Computed values

Formula; Space group; Case; Functional; Result; measured
D022 Pd3In; -; under biaxial strain of +1% in the (110) plane; DFT (r2SCAN); "lattice parameter along the a axis 4.122 Å; c lattice constant 7.597 Å; D_calc 11.17 g/cc; ⟨dNN⟩ 2.802 Å; min. Pd–1NN distance 2.802 Å; first-shell Pd bond distance (max.) 2.945 Å"; unstrained Pd3In (I4/mmm): a = 4.1, c = 7.476 Å
LaInAl2N4; I-4; -; DFT (PBEsol); B0 122 GPa; -
Y2AlN3; Immm; under biaxial strain of +1.6% in the (010) plane; hybrid DFT (HSE06); calculated minimum direct band gap 2.276 eV; -
CaAuSi; P4/nmm; in the CaRhSi lattice; DFT (r2SCAN); room-temperature resistivity 48.1 uOhm cm; -